DFT results

crystal, symmetry, case, theory, remark, result, expt.
ordered Ga₀.₂Al₀.₈N, R3m, "O replacing N (site 1 of 5), doped with 20% oxygen", DFT (PBEsol), -, cell length a 3.094 Å; c-axis length 42.03 Å; average distance from the dopant site to its 4 nearest neighbors 2.100 Å; atomic volume change ΔΩ/Ω0 8.936 %, -
ordered HfS₀.₅Se₁.₅, P3m1, "neutral Se-site vacancy (site 1 of 6), 36-site supercell, all Δμ = 0 relative to the elemental phases", PBE+D3(BJ), -, E_form 3.5 eV, -
SnHgS2, R3m, -, rev-vdW-DF2, -, atomic volume 26 Å^3/atom, -
S1 Te1 W1, R3m, "two-dimensional (2D) nanosheet, number of layers: 2", PBE+D3(BJ), -, cleavage energy Ecl 0.8 J m⁻², -
As1 Ga3 P2, Cmc2₁, -, DFT (PBEsol), -, cell length a 11.64 Å; lattice parameter b 6.724 Å; c-axis length 6.398 Å; density ρ 4.589 g/cm^3; avg. NN distance rNN 2.367 Å; separation of the closest pair of atoms 2.352 Å, -
Ni1 Pt1, P6̄m2, -, AM05, doubtful: it includes the strain energy of another functional's geometry, formation enthalpy 0.0 eV/atom, "Ni1 Pt1 (P4/mmm): formation enthalpy -19 kJ/mol (298 K, calorimetry)"
Bi1 Ge1 Sb3 Sn1 Te8, Pm, -, MACE-MPA-0 (machine-learned potential), -, compression modulus 37 GPa, -
SrCu2N2, P2/m, "(110) surface, 5.0 Å film", r2SCAN meta-GGA, -, density of states N(E) averaged over approximately EF ± 0.2 eV 0.729 states/eV per atom, -
ferrotapiolite (FeTa₂O₆), -, "(100) surface, slab thickness = 9.6 Å", DFT (PBEsol), -, avg. NN distance rNN 1.924 Å; film thickness measured between the outermost atomic centers 9.260 Å; separation of the closest pair of atoms 1.851 Å, -
GeSi3C3Sn, P3m1, "neutral Sn-on-Ge antisite, 32-atom cell", optB86b-vdW, -, density of states N(E) averaged over approximately EF ± 0.4 eV 0.142 states/eV per atom, -
ordered Cd₀.₅Zn₀.₅S, P3m1, -, PBE+D3(BJ), -, calculated widest gap in the density of states around EF 1.281 eV; calculated E_LUMO − E_HOMO 1.281 eV, -
Cd2 S1 Se2 Zn1, I4̄m2, "(100) surface, slab thickness = 4.2 Å", r2SCAN+D3(BJ), -, electron affinity χ 3.6 eV, -
Al1 As1 Ga1 Sb1, I2₁2₁2₁, -, DFT (PBEsol), -, atomic volume 26 Å^3/atom, -
Co, Fd3̄m, "Ni at a substitutional site (16-fold site), 1 out of 24", DFT (PBEsol), -, cell length a 6.406 Å; average distance from the dopant site to its 16 nearest neighbors 2.691 Å; atomic volume change ΔΩ/Ω0 0.097 %, -
As1 In4 P2 Sb1, P4̄2m, "Te replacing Sb, 1 out of 4", r2SCAN meta-GGA, -, energy of substitution 0.2 eV, -
C1 Hf2 N2 Zr1, P3̄m1, "(101̄0) surface, slab thickness = 5.6 Å", r2SCAN meta-GGA, doubtful: it includes the strain energy of another functional's geometry, surface energy γ 2.9 J m⁻², -
Bi2 Pt2 Sc1 Y1, P4̄m2, -, DFT-LDA, -, atomic volume 23 Å^3/atom, -
zinc-blende GaP, F-43m, "(110) surface, 5.8 Å film", DFT (PBEsol), -, avg. NN distance rNN 2.337 Å; film thickness measured between the outermost atomic centers 4.271 Å; separation of the closest pair of atoms 2.321 Å, -
B4 Sc1 Ta1, Pmmm, "neutral Sc-on-Ta antisite defect, biaxial ε∥ = -1.5% in (001) ∥ {10-10}_hex of the parent lattice, cell size 24 atoms", DFT (PBEsol), -, density of states N(E) averaged over approximately EF ± 0.4 eV 0.148 states/eV per atom, -
TiO2-II, Pbcn, "(001) surface, 7.3 Å film", DFT (PBEsol), -, avg. NN distance rNN 1.849 Å; film thickness measured between the outermost atomic centers 6.402 Å; separation of the closest pair of atoms 1.792 Å, -
Cu, -, "slab cut parallel to the (111) plane, about 10 Å thick, with indium in place of the outermost copper", DFT-LDA, -, WF 3.3 eV, -
ordered AlAs₀.₅Sb₀.₅, R3m, "(112̄0) surface, slab thickness = 6.3 Å", PET-OMat-S (machine-learned potential), -, surface energy γ 0.6 J m⁻², -
Mn, Fm-3m, -, DFT (PBEsol), doubtful, density of states N(E) averaged over approximately EF ± 0.4 eV 1.434 states/eV per atom; Voigt–Reuss–Hill shear modulus 139.3 GPa; Young's modulus (Voigt–Reuss–Hill average) 363.9 GPa; elastic stiffness constant C11 431.9 GPa; elastic stiffness constant C12 252.0 GPa; elastic stiffness constant C44 186.9 GPa, "Mn (I-43m): Young's modulus 197.7 GPa (polycrystal, 298 K); Mn (complex cubic, I-43m): shear modulus 82.6 GPa (polycrystal)"
Ag7 Li1, Fm3̄m, "Mg replacing Ag (next to 12 Ag), 1 out of 28", DFT-LDA, -, energy of substitution -0.9 eV, -
Au2 Ge2 Mg1 Ti1, R3m, -, DFT (PBEsol), -, calculated minimum direct energy gap 0.488 eV, -
Al2 Li1 Na1 Se4, C222₁, "neutral interstitial F atom, 32-site supercell", WC, doubtful, total magnetization of the cell 0.000 μ_B; max. atomic spin moment ms 0.000 μ_B, -
alpha-LiH₂N, -, -, DFT (PBEsol), -, cell length a 4.905 Å; c-axis length 10.24 Å, "a = 5.034, c = 10.256 Å (tetragonal)"
WSiO4, I41md, "(110) surface, 4.3 Å film", DFT (PBEsol), -, surface energy γ 0.9 J m⁻², -
ordered W₀.₂₅Mo₀.₇₅Te₂, Pm, "Sb replacing Te (site 1 of 8), 1 out of 16", r2SCAN meta-GGA, doubtful: it includes the strain energy of another functional's geometry, energy of substitution 1.0 eV, -
CsNiCl3-type CsCdBr₃, -, "(101̄0) surface, slab thickness = 6.6 Å", DFT-LDA, -, calculated minimum direct energy gap 3.037 eV, bulk CsCdBr3 (P63/mmc): optical gap 4.1 eV (experimental value quoted from earlier work)
Ge2 N2 O1, Cm, "neutral N-site vacancy, 30-site supercell, all Δμ = 0 relative to the elemental phases", DFT (PBE), -, E_form 2.5 eV, -
Au1 Mg5, R32, "Cu replacing Au, 1 out of 4", rVV10, doubtful: it includes the strain energy of another functional's geometry, energy of substitution 1.3 eV, -